Simulation summary

1. SnSi3C2Ge2 (P3m1): SCAN D(E) averaged from about 0.2 eV below to about 0.2 eV above EF 0.178 states/eV per atom
2. ordered InTe₀.₅S₀.₅ (No. 127): PET-MAD-S 1.6 (machine-learned potential) highest Γ-point phonon frequency of the simulation cell 312.0 cm-1, energy difference ΔE with respect to the Fmmm ordered configuration -14.88 meV atom⁻¹
3. HfGeO4 (P-4m2), on the lattice of HfSnO4: HSE06@PBE theoretical band-gap energy 1.45 eV
4. alpha-SnSe, +1% uniaxial strain along [100]: rev-vdW-DF2 (remark: doubtful: the k-points may have missed a band edge, or a crossing of bands) theoretical band-gap energy 0.58 eV; vs expt.: unstrained SnSe (orthorhombic GeS type, Pnma): band gap 0.9 eV
5. Ti3WSi8 (Amm2): DFT-PBEsol heat of formation -0.51 eV atom⁻¹
6. AlB₇N₈ (No. 187), at 1.5 GPa: PBE+D3(BJ) a 2.606 Å, lattice parameter c 25.73 Å, mass per unit volume 2.356 g/cm³, average nearest-neighbor distance ⟨dNN⟩ 1.505 Å, min. N–1NN distance 1.505 Å, largest N–ligand distance in the first coordination shell 1.505 Å
7. Cr₂MoSi₆ (No. 21), +1% biaxial strain in the (010) plane: MACE-MPA-0+D3(BJ) (machine-learned potential) E(ε) − E(0) 4.101 meV atom⁻¹, avg. in-plane stress (+ = tension) 5.245 GPa
8. MnZnS₂ (No. 160): SevenNet-0 (machine-learned potential) (remark: not the ground state) heat of formation -0.68 eV atom⁻¹
9. BaSnHfZrO6 (I-4): DFT-PBEsol average volume per atom 14.0 Å³ per atom
10. TiBi (P63/mmc): DFT-PBEsol mass per unit volume 9.225 g/cm³, average nearest-neighbor distance ⟨dNN⟩ 2.853 Å, a 4.146 Å, lattice parameter c 6.211 Å, average Ti-site bond length (8 nearest neighbors) 2.916 Å
11. In3NPSb (P3m1): LAK heat of formation -0.04 eV atom⁻¹
12. ordered Ge₁.₅Si₁.₅N₄ (No. 5), +0.75% biaxial strain in the (010) plane: DFT-PBE E(ε) − E(0) 0.969 meV atom⁻¹, avg. in-plane stress (+ = tension) 2.279 GPa